With r²SCAN, we obtain for TiMn2O6 [P-31m] an energy of formation of -2.42 eV per atom. With r²SCAN, we obtain for calcium metagermanate [P21/c] a bulk modulus of 83 GPa. In experiments on CaGeO3 (orthorhombic perovskite, Pnma), the bulk modulus is 194 GPa (single crystal, high-pressure single-crystal X-ray diffraction).